Simulation summary

tetragonal SrCr2C2 (strontium chromium carbide) (space group I4/mmm), biaxially strained by +0.5% in the (001) plane by hybrid DFT (HSE06) => atomic volume 15 A^3/atom
trigonal NaKPdC2 (sodium potassium palladium carbide) (space group P3m1) by DFT (r2SCAN) => atomic volume 21 A^3/atom
monoclinic Nb3RuCN3 (space group Pm) by hybrid DFT (HSE06) => atomic volume 11 A^3/atom
HfTi2N2 (space group Immm), at 2.5 GPa by DFT (r2SCAN) => atomic volume 12 A^3/atom
monoclinic Ga2AlInAs3Sb (space group Cm) by DFT-PBEsol => atomic volume 25 A^3/atom
triclinic Lu3ScS8 (lutetium scandium sulfide) (space group P1) by DFT-PBEsol => atomic volume 20 A^3/atom
tetragonal Hg2SnSiAs4 (space group I-4) by DFT (r2SCAN) => atomic volume 26 A^3/atom
monoclinic Ca2Al3GaTe8 (calcium aluminum gallium telluride) (space group Pm) by PET-OMat-S (machine-learned potential) => atomic volume 32 A^3/atom
CaMg2Sb2O8 (space group P-3) by r2SCAN+rVV10 => atomic volume 16 A^3/atom
epsilon-Ti2N (space group P4_2/mnm) by OFR2 => atomic volume 12 A^3/atom; vs measured: volume 12.37 Å³/atom (diffraction)
tetragonal CsLiMnTe2 (cesium lithium manganese telluride) (space group I-4m2), biaxially strained by -1.6% in the (001) plane by DFT (r2SCAN) (remark: not the ground state) => atomic volume 32 A^3/atom
hexagonal Ca2Cu2SbAs (space group P-6m2) by DFT (r2SCAN) => atomic volume 22 A^3/atom
HfZr2TiN4 (space group Pmm2) by SevenNet-l3i5 (machine-learned potential) => atomic volume 11 A^3/atom
tetragonal BaFe2C2 (barium iron carbide) (space group I4/mmm) by SOGGA => atomic volume 13 A^3/atom
trigonal ZrHf2SSe5 (space group P3m1), at a pressure of 0.5 GPa by rVV10 => atomic volume 25 A^3/atom
Hf4CN3 (space group Cmmm) by PET-OMAD-S (machine-learned potential) => atomic volume 12 A^3/atom